Simulation summary

Task: estimate the r2SCAN+rVV10 result for In4Te3SeCl4 [Pm].
Answer: ΔE_f -0.87 eV per atom

Q: What does r2SCAN+rVV10 give for Zn3F7 [Cmmm]?
A: The ΔE_f is -2.27 eV per atom.

Task: estimate the HSE06 hybrid DFT result for Li2MgC2N4 [P-3m1, #164].
Answer: ΔE_f -0.64 eV per atom

Q: What does r2SCAN meta-GGA give for RbBS8 [C2]?
A: The ΔE_f is -0.38 eV per atom.

Task: estimate the r2SCAN meta-GGA result for GaZn4LiO6 [C222, #21].
Answer: ΔE_f -1.82 eV per atom

Task: estimate the r2SCAN meta-GGA result for Al3Ga2Pt3Si [I-4m2, #119].
Answer: ΔE_f -0.80 eV per atom

Q: What does r2SCAN meta-GGA give for PbP2O7 [P212121, #19]?
A: The ΔE_f is -1.89 eV per atom.

Task: estimate the r2SCAN meta-GGA result for Tl6CdSb [Fm-3m, #225].
Answer: ΔE_f 0.04 eV per atom

Q: What does r2SCAN+rVV10 give for Cs2PbCl2F2 [I4/mmm]?
A: The ΔE_f is -2.42 eV per atom.

Q: What does r2SCAN+rVV10 give for BiSeBr [P3m1]?
A: The ΔE_f is -0.63 eV per atom.

Q: What does r2SCAN+rVV10 give for Tl2PbSe2 [R-3m]?
A: The ΔE_f is -0.52 eV per atom.

Q: What does r2SCANh give for Na2KBP2 [C2/m, #12]?
A: The ΔE_f is -0.49 eV per atom.

Task: estimate the r2SCAN+D4 result for demicheleite-(Cl) (BiSCl).
Answer: ΔE_f -0.82 eV per atom
In experiments on BiSCl (Pnma), the formation enthalpy is -208 kJ/mol, or -0.717 eV per atom (give or take 0.023, at 298 K, from decomposition pressures).

Task: estimate the r2SCAN meta-GGA result for Zn2Mo3C [P4132, #213].
Answer: ΔE_f -0.07 eV per atom

Q: What does r2SCAN meta-GGA give for RuP [F-43m, #216]?
A: The ΔE_f is -0.38 eV per atom.

Task: estimate the r2SCAN meta-GGA result for HgCaCl4 [P21/c, #14].
Answer: ΔE_f -1.74 eV per atom

Q: What does r2SCAN+D4 give for AlSCl7 [R3m, #160]?
A: The ΔE_f is -1.01 eV per atom.

Q: What does r2SCAN meta-GGA give for CdHg2Li [Cmcm, #63]?
A: The ΔE_f is -0.22 eV per atom.

Task: estimate the r2SCAN meta-GGA result for GaNi [P213, #198].
Answer: ΔE_f -0.40 eV per atom
As measured, GaNi (Pm-3m) has a formation enthalpy of -89.7 kJ/mol (give or take 0.02, by high-temperature direct synthesis calorimetry).

Q: What does r2SCAN+rVV10 give for KBiS2 [P21/c]?
A: The ΔE_f is -0.91 eV per atom.

Q: What does r2SCAN meta-GGA give for BaSiF6 [R-3m, #166]?
A: The ΔE_f is -3.84 eV per atom.
Experiment gives it a formation enthalpy of -2894 kJ/mol (298 K).

Task: estimate the r2SCAN meta-GGA result for TlFeS2 [C2/m].
Answer: ΔE_f -0.58 eV per atom

Task: estimate the r2SCAN+rVV10 result for ZnAuNa [Pnma, #62].
Answer: ΔE_f -0.26 eV per atom

Q: What does r2SCAN meta-GGA give for NaOCN [R3m, #160]?
A: The ΔE_f is -1.04 eV per atom.
When NaOCN (R3m) is measured, the formation enthalpy is -405 kJ/mol (298.15 K, critically evaluated thermochemical data).